In the lab, BiTaO4 (Pnna) shows a volume of 13.72 Å³/atom (diffraction).
Task: estimate the DFT (PBEsol) result for BiTaO4 [I41/amd].
Answer: V/N 15.7 Å^3/atom

Q: What does DFT-LDA give for fluorite-type CoSi₂ (biaxially strained by +1% in the (001) plane)?
A: The computed E_gap is 0.00 eV.

Task: estimate the HSE06 hybrid DFT result for MgCuO₂ (magnesium copper oxide) [Cmme] (+3% uniaxial strain parallel to [010]).
Answer: frequency of the lowest Γ-point optical mode (negative values denote imaginary frequencies) -273.4 cm⁻¹

Q: What does DFT (PBEsol) give for the Ba-Sc-In compound BaScIn₂ [P4/mmm] (remark: without LO-TO splitting)?
A: The highest Γ-point phonon frequency is 165 cm⁻¹.

Task: estimate the DFT (PBEsol) result for Cd6STe5 [C2/m].
Answer: electronic density of states near the Fermi level (within about 0.4 eV) 0.372 states/eV per atom

Task: estimate the DFT (PBEsol) result for the Y-Ti-Zr compound YTiZr [P3m1].
Answer: K_0 71 GPa

Q: What does MS0 give for KIrS2 [R3m] (+3% uniaxial strain along [0001])?
A: The strain energy E_s is 4.795 meV per atom and the longitudinal stress in uniaxial tension (+) or compression (−) is 2.623 GPa.

Q: What does PET-OMAD-S (machine-learned potential) give for Cu₂P (copper phosphide) [Fm3̄m]?
A: The Hill shear modulus is 48.28 GPa, the VRH-averaged elastic modulus E is 128.6 GPa, the single-crystal elastic constant C11 is 177.0 GPa, the single-crystal elastic constant C12 is 102.2 GPa, the single-crystal elastic constant C44 is 57.25 GPa and the VRH Poisson's ratio is 0.331.

Task: estimate the HSE06 hybrid DFT result for the Mg-Ti compound MgTi [Cmme].
Answer: electronic density of states near the Fermi level (within about 0.2 eV) 0.375 states/eV per atom and average electron speed at the Fermi level 3.731 10⁵ m/s

Task: estimate the r2SCAN meta-GGA result for Fe₆AlGe (iron aluminum germanide) [P4/mmm].
Answer: formation enthalpy -0.13 eV per atom

Q: What does HISS give for T′-La₂CuO₄ [I4/mmm] (ε_biax = -2.25% in the (100) plane, all other strains zero)?
A: The frequency of the lowest Γ-point optical mode (negative values denote imaginary frequencies) is 138.7 cm⁻¹.

Task: estimate the r2SCAN meta-GGA result for CsCaP (cesium calcium phosphide) [P4/nmm].
Answer: static dielectric constant κ 11.5

Q: What does PET-OMAD-S (machine-learned potential) give for AuInS2 [R-3m]?
A: The V/N is 23.4 Å^3/atom.

Task: estimate the r2SCAN meta-GGA result for the Y-Au-In compound YAu₄In [Cmmm].
Answer: room-temperature resistivity 23.0 μΩ·cm

Q: What does DFT (PBEsol) give for Sc2Se [P4/nmm]?
A: The formation enthalpy is -1.08 eV per atom.

Q: What does DFT (PBEsol) give for Cd5 Mg1 S4 Te2 [P1]?
A: The formation enthalpy is -0.65 eV per atom.

Q: What does r2SCAN meta-GGA give for Zr4C3O [Cmmm]?
A: The formation enthalpy is -1.58 eV per atom.

Q: What does DFT (PBEsol) give for the Ti-Mo-Al-Ag compound TiMo₅AlAg [Pmm2]?
A: The K_0 is 218 GPa.

Q: What does PBEsol+DMFT give for the W-Nb compound W₄Nb [P1̄]?
A: The computed E_gap is 0.00 eV.

Q: What does PET-MAD-S 1.6+D3(BJ) (machine-learned potential) give for Cd1 Cu2 S1 Se3 Si1 [Cm] (+0.8% uniaxial strain parallel to [100])?
A: The V/N is 21.2 Å^3/atom.

Task: estimate the DFT (PBEsol) result for Cd2 K2 O1 Se2 [C2/m] (ε_biax = +3% in the (010) plane, all other strains zero).
Answer: strain energy E_s 7.845 meV per atom and average in-plane stress (tensile positive) 1.581 GPa

In experiments on FeS (P-62c), the band gap is 0.1 eV (p-type).
Q: What does DFT-LDA give for FeS (iron sulfide) [P4/nmm] (+1% uniaxial strain parallel to [100])?
A: The computed E_gap is 0.00 eV.

Task: estimate the HSE06 hybrid DFT result for MgCd3Se4 [P-43m].
Answer: computed minimum direct energy gap 2.009 eV

Experiment gives BaAg5 (P6/mmm) a volume of 21.94 Å³/atom (diffraction).
Q: What does vdW-DF give for the Ba-Ag compound BaAg₅ [F4̄3m]?
A: The V/N is 24.4 Å^3/atom.